| Compound | Symmetry | System | Theory | Remark | Result | observed |
|---|---|---|---|---|---|---|
| (010)-oriented intermetallic SrPtIn surface | Pnma | t$_{film}$ = 9.1 Å | r2SCAN meta-GGA | - | specific surface energy 0.9 J/m^2 | - |
| Nb$_{4}$NiInC$_{2}$ (niobium nickel indium carbide) | P$\bar{6}$m2 | Fe$_{\mathrm{Ni}}$ defect, 1 out of 4 | r2SCAN meta-GGA | doubtful | cell spin magnetic moment 1.736 μB | - |
| (11$\bar{2}$0)-oriented intermetallic NbPtCu surface | P$\bar{6}$m2 | t$_{film}$ = 6.5 Å | DFT (PBEsol) | - | average DOS within approximately ±0.2 eV of the Fermi level 0.859 states/eV per atom | - |
| ordered Sr$_{0.5}$Ca$_{2.5}$IrO$_{6}$ | P1 | - | MACE-MPA-0 (machine-learned potential) | - | Hill-averaged shear modulus G$_{H}$ 35.43 GPa; Hill-averaged Young's modulus 94.28 GPa; highest Γ-point phonon frequency of the simulation cell 641.1 cm⁻¹; VRH Poisson's ratio 0.331; longitudinal sound velocity v$_{l}$ (polycrystalline) 5.334 km s⁻¹; polycrystalline shear wave velocity 2.684 km s⁻¹ | - |
| silica | I4$_{1}$/amd | - | CHGNet 0.3.0 (machine-learned potential) | - | volume per atom 9 Å³/atom | SiO2 (P3121): volume = 12.62 Å³/atom (diffraction) |
| ZrTi$_{2}$VN$_{4}$ (zirconium titanium vanadium nitride) | R$\bar{3}$m | (11$\bar{2}$0) surface plane, t$_{film}$ = 7.5 Å | vdW-DF-cx | doubtful: it includes the strain energy of another functional's geometry | specific surface energy 3.0 J/m^2 | - |
| intermetallic Ni$_{3}$Pt$_{3}$Al$_{2}$ | Fmmm | - | r2SCAN meta-GGA | - | calculated E$_{g}$ 0.0 eV | - |
| intermetallic NbPd$_{2}$ | Immm | In$_{\mathrm{Pd}}$ defect, 1 out of 18 | DFT (PBEsol) | - | average DOS within approximately ±0.4 eV of the Fermi level 0.596 states/eV per atom | - |
| Ni$_{3}$Au$_{3}$Te$_{8}$ (nickel gold telluride) | R$\bar{3}$m | - | optB86b-vdW | - | average DOS within approximately ±0.4 eV of the Fermi level 0.642 states/eV per atom | - |
| Y$_{3}$NiAl$_{3}$Ge$_{2}$ (yttrium nickel aluminum germanide) | P$\bar{6}$2m | (10$\bar{1}$0) surface plane, t$_{film}$ = 6.0 Å | r²SCAN+rVV10 | - | WF 3.4 eV | - |
| Hf$_{4}$Zr$_{3}$C$_{7}$ (hafnium zirconium carbide) | Cm | - | r2SCAN meta-GGA | - | average DOS within approximately ±0.4 eV of the Fermi level 0.133 states/eV per atom | - |
| (11$\bar{2}$0)-oriented ordered Cd$_{0.4}$Zn$_{0.6}$S$_{0.4}$Te$_{0.6}$ surface | R3m | t$_{film}$ = 6.3 Å | HISS | - | calculated minimum vertical band gap 2.845 eV | - |
| NaAlSe$_{2}$ (sodium aluminum selenide) | I$\bar{4}$2d | (110) surface plane, t$_{film}$ = 7.0 Å | HSE06 hybrid DFT | - | conduction band minimum below the vacuum level 2.5 eV | - |
| (110)-oriented Ga$_{4}$SiO$_{8}$ surface | C2/m | t$_{film}$ = 8.5 Å | HSE06 hybrid DFT | - | mean nearest-neighbour distance 1.777 angstrom; z$_{max}$ − z$_{min}$ of the slab's atomic positions 7.636 angstrom; minimum interatomic distance 1.612 angstrom | - |
| Ta$_{2}$W$_{3}$C$_{5}$ (tantalum tungsten carbide) | P$\bar{6}$m2 | W$_{\mathrm{Ta}}^{0}$ defect, 40-atom supercell | HSE06 hybrid DFT | - | average DOS within approximately ±0.4 eV of the Fermi level 0.311 states/eV per atom | - |
| Cd2Hg2SSe3 | P3m1 | - | DFT (PBEsol) | without LO-TO splitting | top zone-centre optical mode 264 cm⁻¹ | - |
| (010)-oriented zinc metatitanate surface | Cmc2$_{1}$ | t$_{film}$ = 13.7 Å | HSE06 hybrid DFT | - | calculated E$_{g}$ 4.0 eV | bulk ZnTiO3 (R-3): band gap = 3.1 eV |
| (100)-oriented intermetallic HfPd$_{2}$Cu surface | Pmmn | t$_{film}$ = 4.5 Å | r²SCAN+SOC | - | WF 4.5 eV | - |
| Lu4Se3S | Pm-3m | neutral Lu vacancy (next to 6 Se), 32-atom cell, from the pure elements | BEEF-vdW | doubtful: it includes the strain energy of another functional's geometry | formation enthalpy -1.1 eV | - |
| Hf6TiMnPd4 | I4mm | - | AM05 | not the ground state | average DOS within approximately ±0.4 eV of the Fermi level 0.839 states/eV per atom; electron spin polarization in an energy window around E$_{F}$ 12.86 %; largest atomic spin magnetic moment 3.253 μB | - |
| intermetallic Ir$_{2}$Rh$_{3}$Ni$_{2}$ | P$\bar{1}$ | - | r2SCAN meta-GGA | - | calculated E$_{g}$ 0.0 eV | - |
| MgHgTe2 | I-42d | - | rVV10 | doubtful: it includes the strain energy of another functional's geometry | heat of formation -0.4 eV atom⁻¹ | - |
| Hf2Co12P7 | P-6 | neutral Co vacancy (site 4 of 4), 42-atom cell | r2SCAN meta-GGA | - | average outward displacement of the defect's nearest neighbors -0.011 angstrom; largest displacement of a host atom 0.145 angstrom | - |
| intermetallic ScAgGa | P6$_{3}$/mmc | Hf$_{\mathrm{Sc}}$ defect, 1 out of 12 | SevenNet-l3i5 (machine-learned potential) | - | substitution energy E$_{sub}$ 0.6 eV | - |
| Cs$_{2}$InCrI$_{6}$ (cesium indium chromium iodide) | Fm$\bar{3}$m | - | TPSS | not the ground state | largest atomic spin magnetic moment 3.095 μB | - |
| intermetallic TaNiAl$_{2}$ | - | slab model of the (110) surface, film thickness ~8 Å, plane indexed on the ordered lattice, Ge replacing the outermost Al atoms | optB88-vdW | doubtful | average DOS within approximately ±0.2 eV of the Fermi level 0.366 states/eV per atom | - |
| lanthanum dititanate | C2/m | V$_{\mathrm{O}}^{0}$ defect (site 1 of 3), 33-atom supercell | DFT-LDA | - | calculated largest energy gap near the Fermi level 2.385 eV; calculated gap between the highest occupied and lowest unoccupied levels 1.406 eV | undoped La2Ti2O7 (P21): optical gap = 4.0 eV |
| Hf$_{4}$VS$_{8}$Se$_{2}$ | Cm | - | rVV10 | - | volume per atom 23 Å³/atom | - |
| Hf$_{3}$Ni$_{4}$Si$_{2}$ (hafnium nickel silicide) | P31m | V$_{\mathrm{Hf}}^{0}$ defect, 27-atom supercell, referenced to the pure elements | r2SCAN meta-GGA | - | formation enthalpy 3.7 eV | - |
| intermetallic LaZnGa$_{3}$ | I4mm | Zn$_{\mathrm{i}}^{0}$ defect, 25-atom supercell, referenced to the pure elements | HSE06 hybrid DFT | doubtful: it includes the strain energy of another functional's geometry | formation enthalpy 3.2 eV | - |
| Ti$_{4}$Co$_{7}$Ge$_{6}$ (titanium cobalt germanide) | Im$\bar{3}$m | Sn$_{\mathrm{Ge}}$ defect, 1 out of 12 | DFT-LDA | doubtful: it includes the strain energy of another functional's geometry | substitution energy E$_{sub}$ 1.3 eV | - |
| Hf$_{2}$Zr$_{3}$MoN$_{6}$ (hafnium zirconium molybdenum nitride) | P31m | V$_{\mathrm{Hf}}^{0}$ defect, 36-atom supercell, referenced to the pure elements | DFT (PBEsol) | - | formation enthalpy 5.0 eV | - |